We ran r2SCAN+rVV10 on LiCa2C3H [P4/mbm] and found that its mean atomic volume is 12.2 A^3/atom. In the lab, it shows a volume of 12.48 Å³/atom (150 K, diffraction).
When MnSbO$_{3}$ [Pnma, no. 62] is calculated with r2SCAN+U, the mean atomic volume is 15.1 A^3/atom.
We ran DFT-r2SCAN on La$_{6}$CoIn$_{2}$ [P$\bar{6}$2m, no. 189] and found that its mean atomic volume is 30.8 A^3/atom.
When TmMn$_{2}$O$_{5}$ [Pbam, no. 55] is calculated with r2SCAN+U, the mean atomic volume is 10.7 A^3/atom.
We ran DFT-r2SCAN on monoclinic aluminium niobate and found that its mean atomic volume is 11.8 A^3/atom.
When Ti$_{3}$IrN [Imma, no. 74] is calculated with DFT-r2SCAN, the mean atomic volume is 13.6 A^3/atom.
We ran DFT-r2SCAN on Pd$_{4}$InSi [Pmc2$_{1}$, no. 26] and found that its mean atomic volume is 15.6 A^3/atom.
When ZrV3O9 [Cc] is calculated with DFT-HSE06, the mean atomic volume is 17.1 A^3/atom.
We ran DFT-r2SCAN on Ta$_{9}$O$_{21}$(PO$_{4}$) [I$\bar{4}$, no. 82] and found that its mean atomic volume is 13.3 A^3/atom.
When NbNiRh$_{2}$ [R$\bar{3}$m, no. 166] is calculated with DFT-r2SCAN, the mean atomic volume is 13.8 A^3/atom.
We ran DFT-r2SCAN on Fe$_{2}$GaSi [P4/mmm, no. 123] and found that its mean atomic volume is 10.9 A^3/atom.
We ran DFT-r2SCAN on MnP-type nickel monosilicide [Pnma, no. 62] and found that its mean atomic volume is 11.9 A^3/atom. Experimentally, it has a volume of 12.15 Å³/atom (diffraction).
When Zr4CuGa [I422] is calculated with DFT-r2SCAN, the mean atomic volume is 19.6 A^3/atom.
When ScAsTe [P4/nmm, no. 129] is calculated with DFT-r2SCAN, the mean atomic volume is 22.4 A^3/atom.
When L12 FePd$_{3}$ is calculated with DFT-r2SCAN, the mean atomic volume is 14.4 A^3/atom.
When SrAuIn$_{3}$ [I4mm, no. 107] is calculated with DFT-r2SCAN, the mean atomic volume is 26.4 A^3/atom.